Calculated properties

Calculations on Ge substituting for Ga in TaRuRhGa (I-4m2) (1 in 8) with DFT (PBEsol) yield a DOS within ~0.4 eV of EF of 0.331 states/eV per atom. With hybrid DFT (HSE06), we obtain for BaPbF6 (R-3m) a length of lattice vector a of 7.654 Å and a lattice parameter c of 7.652 Å. In experiments on BaPbF6 (R-3m), a = 7.45, c = 7.53 Å (diffraction). With DFT (LDA), we obtain for a neutral Al vacancy (next to 9 Al and 3 Ni) in NiCuAl2 (Cm) (36-atom cell) a DOS within ~0.4 eV of EF of 0.551 states/eV per atom. With r2SCAN+D3(BJ)-ATM, we obtain for GeMg2N4Si (Pmn2_1, orthorhombic) a volume per atom of 11.0 Å3/atom. With r2SCAN+rVV10, we obtain for the (11-20) surface of CoPd (P-6m2) (6.6 Å film) (remark: doubtful: it includes the strain energy of another functional's geometry) a surface energy of 2.15 J/m2. With hybrid DFT (HSE06), we obtain for a S(Cu)[0] center in Cu2GeS4Sr (P3_221, trigonal) (vs. pure elements, 24 atoms/cell) (remark: doubtful: it includes the strain energy of another functional's geometry) a formation energy E_f of 2.43 eV. Calculations on the (10-11) surface plane of Al7La6 (R-3m, rhombohedral) (9.9 Å thick film) with DFT (PBEsol) yield a work function of 2.96 eV. Calculations on the (1 1 0) surface plane of AgAl3Ni2 (P4/mmm, tetragonal) (10.2 Å thick film) with mBEEF (remark: doubtful: it includes the strain energy of another functional's geometry) yield a surface energy of 1.52 J/m2. Calculations on Pt substituting for Rh in MnRhCoGe (F-43m) (1 in 8) with DFT (LDA) yield a DOS within ~0.4 eV of EF of 0.599 states/eV per atom, an electron spin polarization in an energy window around EF of -9.12 %, a net μ_spin per cell of 40.47 Bohr magnetons and a largest on-site spin moment of 3.266 Bohr magnetons. Calculations on Gd2Cl3 (C2/m) with HSE06+SOC (remark: doubtful) yield a computed largest Eg near the Fermi energy of 0.927 eV, a computed gap between the highest occupied and lowest unoccupied levels of 0.927 eV, a largest on-site spin moment of 6.844 Bohr magnetons and a highest atom-resolved orbital moment mL in absolute value of 0.009 Bohr magnetons. Experiment gives Gd2Cl3 (C2/m) a band gap of 0.85 eV (from slope of log resistivity vs 1/T, resistivity versus temperature). Experiment gives Gd2Cl3 (phase not stated) an ordered moment of 5.5 μB (single crystal, for Gd, Gd1 site (octahedra bases), not saturated at 14.5 K, neutron diffraction). With LDA+U, we obtain for Li3O4U (I4/mmm, tetragonal) a largest on-site spin moment of 1.077 Bohr magnetons. With r2SCAN+rVV10, we obtain for a neutral Cd-on-Cl antisite in TlCdCrCl6 (P312) (27-atom cell, from the pure elements) (remark: doubtful: it includes the strain energy of another functional's geometry) a formation energy E_f of 3.05 eV. With SevenNet-0 (machine-learned potential), we obtain for Hg3N2V12Zn (I4mm, tetragonal) a volume per atom of 13.8 Å3/atom. With r2SCAN+D3(BJ), we obtain for 1T-ZrTe2 (P-3m1) a DOS within ~0.4 eV of EF of 0.235 states/eV per atom. Calculations on the (1 0 0) surface plane of MgS3Zn2 (Cmc2_1, orthorhombic) (17.4 Å thick film) with DFT (PBEsol) yield a VBM depth below vacuum of 6.45 eV. Calculations on the (010) surface of Nb2Te3 (C2/m) (7.3 Å film) with DFT (PBEsol) yield a surface energy of 0.88 J/m2. Calculations on a V(Sn)[0] center in As3Cd2SbSn2 (C2, monoclinic) (supercell of 32 atoms) with AM05 (remark: doubtful: the k-points may have missed a band edge, or a crossing of bands) yield a computed gap between the highest occupied and lowest unoccupied levels of 0.196 eV. Calculations on AgAl3Ga3Sr (P4mm, tetragonal) with HSE12s yield a computed energy gap of 0.00 eV. Calculations on a Rh(Co) center in Heusler Co2MnSn (1 out of 16) with DFT (LDA) yield a DOS within ~0.4 eV of EF of 0.523 states/eV per atom, a net μ_spin per cell of 40.17 Bohr magnetons and a largest on-site spin moment of 3.073 Bohr magnetons. With DD-RSH-CAM, we obtain for a Sc(Ba) center in Ba3O9W2 (R-3c, rhombohedral) (1 out of 6) a computed largest Eg near the Fermi energy of 4.401 eV, a computed gap between the highest occupied and lowest unoccupied levels of 1.695 eV, a net μ_spin per cell of 1 Bohr magnetons and a largest on-site spin moment of 0.221 Bohr magnetons. Calculations on the (1 1 0) surface plane of Nb3Ti (Fm-3m, cubic) (13.8 Å thick film) with DFT (PBEsol) yield a surface energy of 2.17 J/m2. Calculations on PdZn8Zr3 (Cm, monoclinic) with hybrid DFT (HSE06) yield a DOS within ~0.4 eV of EF of 0.448 states/eV per atom. With DFT (r2SCAN), we obtain for a V(Al)[0] center (site 4 of 4) in Al3P2Sb (P-4m2, tetragonal) (supercell of 48 atoms) an average outward displacement of the defect's nearest neighbors of -0.339 Å and a maximum host-atom displacement of 0.349 Å. Calculations on the (1 1 0) surface plane of Mo3Nb2W6 (C2/m, monoclinic) (8.8 Å thick film) with r2SCAN+SOC yield a work function of 4.37 eV. Calculations on a C(i)[0] center in C2OSc8 (C2/m, monoclinic) (vs. pure elements, 33 atoms/cell) with PET-OMAD-S (machine-learned potential) yield a formation energy E_f of -1.71 eV. Calculations on the (0 0 1) surface plane of scheelite-type barium tungsten oxide (9.4 Å thick film) with MACE-MPA-0 (machine-learned potential) yield a surface energy of 0.41 J/m2. With SCAN+rVV10, we obtain for a V(H)[0] center (6-fold site) in Cl2H3Rb5 (C2/m, monoclinic) (supercell of 30 atoms) a computed largest Eg near the Fermi energy of 2.136 eV and a computed gap between the highest occupied and lowest unoccupied levels of 0.996 eV. Calculations on PbSSeSn (Pm, monoclinic) with HISS yield a computed energy gap of 1.18 eV. With DFT (r2SCAN), we obtain for AgInPdZn (F-43m, cubic) a DOS within ~0.2 eV of EF of 0.268 states/eV per atom and a ⟨vF⟩ of 13.05 10⁵ m/s. With GW (G0W0 from r2SCAN), we obtain for Cd3Ga2HfO8 (Cm) a computed largest Eg near the Fermi energy of 2.537 eV and a computed gap between the highest occupied and lowest unoccupied levels of 2.537 eV. Calculations on Sr2TaNbO6 (Fm-3m) with mBEEF yield a DOS within ~0.4 eV of EF of 0.257 states/eV per atom. Calculations on a Pb(Tl) center in S4TaTl3 (I-43m, cubic) (1 out of 12) with DFT (r2SCAN) yield a substitution energy E_sub of 1.36 eV.